DFT results

BaMn2F6 (P-31m), 120° spiral magnetic order
functional: DFT (PBEsol)
average nearest-neighbor distance: 2.164 Å

Cd2Al2SiGeO8F2 (C2), -0.8% uniaxial strain parallel to [010]
functional: hybrid DFT (HSE06)
calculated direct band gap: 4.472 eV
strain energy per atom: 0.542 meV per atom
longitudinal stress in uniaxial tension (+) or compression (−): -1.987 GPa

Rh4CuNiAl6 (C2/m)
functional: DFT (PBEsol)
formation energy: -0.85 eV/atom

Ca2PtAu (Amm2)
functional: DFT (r2SCAN)
density of electronic states g(E) within roughly 0.2 eV on either side of the Fermi level: 0.332 states/eV per atom
average Fermi velocity: 7.095 10⁵ m/s

CoNiCu (P3m1), pressurized to 8 GPa
functional: PET-OMat-S (machine-learned potential)
volume: 10.7 Å³ per atom

Ag5In2 (P-1)
functional: PET-OMat-S (machine-learned potential)
remark: without LO-TO splitting
highest phonon wavenumber at q = 0 (without LO–TO splitting): 132 1/cm

Sc5Ag4Sn (P4/mmm), in the Sc5Ag4Al lattice
functional: DFT (LDA)
remark: doubtful: the average over energy may be far from the value at the Fermi level itself, and can even change the other way
density of electronic states g(E) within roughly 0.2 eV on either side of the Fermi level: 0.898 states/eV per atom

InSiS3 (P-31m), +1% uniaxial strain along [1-100]
functional: r2SCAN+D3(BJ)
strain energy per atom: 0.743 meV per atom
longitudinal stress in uniaxial tension (+) or compression (−): 1.129 GPa

kotulskite (palladium monotelluride), sheared by +0.75% between the [1-100] and [0001] axes
functional: r2SCAN+SOC
density of electronic states g(E) within roughly 0.2 eV on either side of the Fermi level: 0.492 states/eV per atom
average Fermi velocity: 5.515 10⁵ m/s
strain energy per atom: 0.053 meV per atom
shear stress component: 0.128 GPa

HfVSe3Te (Pm)
functional: HSE03
magnetic moment per atom: 0.25 Bohr magnetons per atom

MoSi4C5 (R3m), biaxially strained by +1% in the (0001) plane
functional: DFT (PBEsol)
volume: 11.0 Å³ per atom

Mn2TaS4 (C2/m)
functional: hybrid DFT (HSE06)
magnetic moment per atom: 1.27 Bohr magnetons per atom

SnZnSSe (P3m1), +1% biaxial strain in the (0001) plane
functional: LAK
CBM effective mass: 0.57 m_0

tetraarsenic trisulfide (R-3m)
functional: rev-vdW-DF2
volume: 21.2 Å³ per atom
experimental value: As4S3 (Pnma): volume = 26.08 Å³/atom (diffraction)

W3CrB4 (Imm2)
functional: MS-B86bl
remark: doubtful: it includes the strain energy of another functional's geometry
formation energy: -0.35 eV/atom

Hf3InC (Cmcm)
functional: DFT (PBEsol)
wavenumber of the lowest-lying optical phonon at the Brillouin zone centre (negative if imaginary): 84.33 1/cm

Zr2W2N3 (C2/m), +1.6% uniaxial strain parallel to [100]
functional: DFT (r2SCAN)
volume: 12.5 Å³ per atom

Ba3RhC3N3 (P6_3/m)
functional: DFT (r2SCAN)
lattice parameter a: 9.265 Å
length of lattice vector c: 5.814 Å
volumetric mass density: 4.556 g/cc
average nearest-neighbor distance: 1.756 Å
minimum first-shell distance around Ba: 2.759 Å
maximum first-shell bond length around barium: 3.548 Å
experimental value: a = 9.233, c = 5.816 Å (293 K, synchrotron powder diffraction)

Na2TlNbO4 (I-42m)
functional: DFT (LDA)
formation energy: -2.20 eV/atom

NiAg (Pmma), AFM stacking of FM (010) layers
functional: PBEsol+SOC
remark: doubtful
magnetic moment per atom: 0.00 Bohr magnetons per atom

HCoOCl (P63mc), spins up-down-up-down
functional: B3LYP
largest on-site spin moment: 2.660 μ_B
energy relative to the state initialized with parallel spins: -0.341 meV per Co atom

FeB-type titanium monosilicide
functional: N12
volume: 14.4 Å³ per atom

HfSn2TiS8 (C2/m)
functional: rMS-RPBEl
formation energy: -0.79 eV/atom

Y2PdAg (Fm-3m)
functional: AM05
volume: 21.9 Å³ per atom

Rb2TiBrCl5 (I4mm)
functional: hybrid DFT (HSE06)
calculated electronic band gap: 3.18 eV

BaMg5Au2 (Immm)
functional: DFT (PBEsol)
density of electronic states g(E) within roughly 0.2 eV on either side of the Fermi level: 0.571 states/eV per atom

ZrOs2Sn (Fm-3m)
functional: PET-OMat-S (machine-learned potential)
volume: 17.3 Å³ per atom

calcium metal (I4/mmm)
functional: PBEsol+D3
remark: doubtful
volume: 40.2 Å³ per atom
experimental value: Ca (Fm-3m): volume = 43.93 Å³/atom (298 K, diffraction)

BaRhCoSnSi (Imm2)
functional: DFT (LDA)
formation energy: -0.54 eV/atom

zircon-type scandium orthovanadate (I4_1/amd)
functional: B1WC
calculated electronic band gap: 4.08 eV
experimental value: optical gap = 3.49 eV (77 K, lowest band of the luminescence excitation spectrum)

KSn2As2 (R-3m)
functional: PET-MAD-S 1.6 (machine-learned potential)
elastic constant C44: 16.18 GPa
ν_H: 0.287
aggregate compressional wave velocity V_P: 3.474 km s⁻¹
speed of sound (shear waves, polycrystal): 1.899 km s⁻¹
Debye temperature from elastic wave velocities: 207.2 K

BaAg2SiTe3Se (Cmm2)
functional: hybrid DFT (HSE06)
formation energy: -0.72 eV/atom